* Nb (Fddd), +0.75% biaxial strain in the (010) plane: r²SCAN V/N 18.5 Å3/atom [expt.: unstrained Nb (Im-3m): volume 18.07 Å³/atom (diffraction)]
* WOF₃ (Cmcm), ε_biax = +0.8% in the (100) plane: r²SCAN+rVV10 V/N 12.5 Å3/atom
* BaMgBiBr (R-3m): r²SCAN+SOC V/N 36.0 Å3/atom
* Ag₃As₁₁ (Cm), ε_biax = -2% in the (001) plane: HSE V/N 24.6 Å3/atom
* KAgBiCl6 (C2): GGA-PBEsol V/N 30.9 Å3/atom
* ordered Sn₀.₅Si₀.₅O₂ (Cmmm), ε_biax = -1.5% in the (001) plane: SevenNet-l3i5 (machine-learned potential) V/N 10.0 Å3/atom
* ordered Cd₀.₂₅Zn₀.₇₅O (P4̄m2): r²SCAN V/N 12.9 Å3/atom
* AgNO3 (R3c): GGA-PBEsol V/N 12.8 Å3/atom [expt.: AgNO3 (Pbca): volume 12.97 Å³/atom (diffraction)]
* K₂BaTa₂O₇ (I4/mmm): GGA-PBEsol V/N 14.6 Å3/atom
* Mg₂TiO₄ (C2/m): TM V/N 11.7 Å3/atom
* V5Pt (Cmmm): GGA-PBEsol V/N 13.2 Å3/atom
* Ce2N2Te (P-3m1): r²SCAN V/N 20.4 Å3/atom
* chalcopyrite MgSiN₂ (I4̄2d): WC V/N 10.7 Å3/atom
* BaMg₂Cu₂ (I4/mmm), uniaxial strain ε = -0.75% along [001]: HSE V/N 24.5 Å3/atom
* K₂MgGeSeS₃ (Cm): r²SCAN+rVV10 V/N 24.2 Å3/atom
* SrAuGe₃ (I4mm): HISS V/N 21.4 Å3/atom
* Ba₃Mg₂Cu₂As₄ (P3̄m1): r²SCAN V/N 25.9 Å3/atom
* L21 HfPd₂Sn, ε_biax = -1.6% in the (001) plane: r²SCAN+D3(BJ)+SOC V/N 17.4 Å3/atom
* MgCuZn (Pm): GGA-PBEsol V/N 14.7 Å3/atom
* TeAsCl (P3m1): rVV10 V/N 27.5 Å3/atom
* Te₄SbAs₃I₄ (Cm): HSE06+D3(BJ) V/N 31.5 Å3/atom
* Ba₂OTe (P4/nmm): PET-OMAD-S (machine-learned potential) V/N 31.3 Å3/atom [expt.: volume 31.49 Å³/atom (200 K, diffraction)]
* ordered Mg₀.₅Zn₀.₅Se (R3m), ε_biax = +3% in the (0001) plane: r²SCAN V/N 25.4 Å3/atom
* BePb₂Sn₃Te₆ (C2/m): r²SCAN V/N 32.1 Å3/atom